According to DFT (PBEsol), an Al2AsSb(11-20) slab (P3m1) (film 6.3 angstroms in thickness) has a surface energy of 0.62 J/m2.

At the RPBE level, a neutral sodium monovacancy (6-fold site) in Na2SO4 (Cmcm) (supercell size: 28 atoms) shows a net spin moment of the cell of 1 μB and a largest spin moment on one atom of 0.134 μB.

According to r2SCAN+D3(BJ), a chlorine-on-selenium substitution (site 4 of 4) in Hf2ZrS2Se4 (Cm) (1 out of 12) has a lattice constant a of 13.83 Å, a lattice constant b of 3.700 Å, a lattice constant c of 8.837 Å, a mean distance from the doped site to its 3 nearest neighbours of 2.697 Å and a change in volume per atom of -0.738 %.

At the r2SCAN+D4 level, a CuPt-ordered InGaSb2(11-20) slab (film 8.9 angstroms in thickness) shows an ionization energy of 4.77 eV.

At the DFT (PBEsol) level, a ZrCrCN(11-20) slab (P3m1) (film 9.1 angstroms in thickness) shows a surface energy of 1.31 J/m2.

At the DFT (PBEsol) level, an In2Ga2AlP5(010) slab (Cm) (film 4.0 angstroms in thickness) shows an ionization energy of 5.60 eV.

According to r2SCAN meta-GGA, a theta-Al2Cu(101) slab (I4/mcm) (film 3.8 angstroms in thickness) has a work function of 4.59 eV.

According to r2SCAN meta-GGA, a wurtzite HgTe(10-10) slab (film 12.0 angstroms in thickness) has a mean distance to the nearest neighbour of 2.798 Å, a distance between the film's outermost nuclei of 9.872 Å and a shortest distance between two atoms of 2.731 Å.

At the r2SCAN meta-GGA level, C substituting for B in YRu3B2 (P6/mmm) (16.7% C) shows a lattice constant a of 5.487 Å, a lattice constant c of 2.998 Å, a mean distance from the doped site to its 6 nearest neighbours of 2.123 Å and a change in volume per atom of -0.560 %.

At the SevenNet-0 (machine-learned potential) level, brookite (TiO2) shows a volume of 11.1 Å³/atom. Experimentally, it has a volume of 10.72 Å³/atom (diffraction).

According to PW91, a hcp Ag(0001) slab (film 19.1 angstroms in thickness) has a surface energy of 0.88 J/m2. When Ag (Fm-3m) is measured, the mean surface energy is 1.086 J/m².

At the DFT (PBEsol) level, a Cs2SnCl6(111) slab (Fm-3m) (film 17.3 angstroms in thickness) shows a surface energy of 0.08 J/m2.